## W3SiGe5 (C2)
PBEsol results
ΔHf: -0.01 eV atom⁻¹

## InGaNAs (Pmm2), neutral In vacancy, 32-atom cell
r2SCAN results
maximum host-atom displacement: 0.543 Å

## TaNb14Mo (P4/mmm), neutral N interstitial, 32-atom cell, from the pure elements
HSE06 results
remark: doubtful: it includes the strain energy of another functional's geometry
defect formation enthalpy ΔHf: -3.10 eV

## Co2LiGe (P4/mmm)
PBEsol results
electronic density of states near the Fermi level (within about 0.4 eV): 0.868 states/eV per atom

## Ba2CaAu (R3m)
HISS results
calculated bandgap energy: 0.00 eV

## (110)-oriented Sc3Pd2Cu surface (P4/mmm), t_film = 6.9 Å
r2SCAN results
average distance from each atom to its closest neighbor: 2.741 Å
film thickness t from the outermost nuclear positions: 4.717 Å
minimum distance between any two atoms: 2.641 Å

## CuCr5Se8 (I-4m2), Co_Cr (4-fold site), site fraction 1/10
LDA results
electronic density of states near the Fermi level (within about 0.4 eV): 0.485 states/eV per atom
spin polarization near the Fermi level: 31.45 %
cell spin magnetic moment: 26.18 μB
largest single-site spin moment (m_max): 3.699 μB

## CoPtCu12 (R-3)
r2SCAN results
remark: not the ground state
volumetric mass density: 10.22 g/cm^3
average distance from each atom to its closest neighbor: 2.522 Å
lattice parameter along the a axis: 6.764 Å
c: 12.51 Å
average distance between Pt and its 12 nearest neighbours: 2.586 Å
average distance between Co and its 12 nearest neighbours: 2.539 Å

## YSi2 (Fddd)
PET-OMAD-S (machine-learned potential) results
mean atomic volume: 18.7 Å³/atom
experiment: YSi2 (P6/mmm): volume 17.71 Å³/atom (diffraction)

## (010)-oriented SmSeO3Cl surface (Pnma), t_film = 3.6 Å
HLE17 results
net magnetic moment μ: 0.83 μB/atom

## (100)-oriented AgCd2AlO4 surface (I-42m), t_film = 7.6 Å
r2SCAN+rVV10 results
calculated bandgap energy: 0.64 eV

## Pt2AgS4 (I41/amd), Br_S, site fraction 1/16
HSE06 results
electronic density of states near the Fermi level (within about 0.4 eV): 0.265 states/eV per atom

## (110)-oriented WAlO4 surface (C2/m), t_film = 9.7 Å
HSE03 results
E_vac − E_VBM: 5.99 eV

## (11-20)-oriented GdGa2 surface (P6/mmm), t_film = 8.4 Å
HSE06 results
remark: doubtful: it includes the strain energy of another functional's geometry
surface formation energy: 1.37 J/m²

## (100)-oriented tetragonal AgTaO3 surface, t_film = 5.5 Å
r2SCAN results
E_vac − E_CBM: 3.49 eV

## (11-20)-oriented MgHfAs2 surface (R-3m), t_film = 5.7 Å
HSE06 results
remark: doubtful: it includes the strain energy of another functional's geometry
surface formation energy: 1.37 J/m²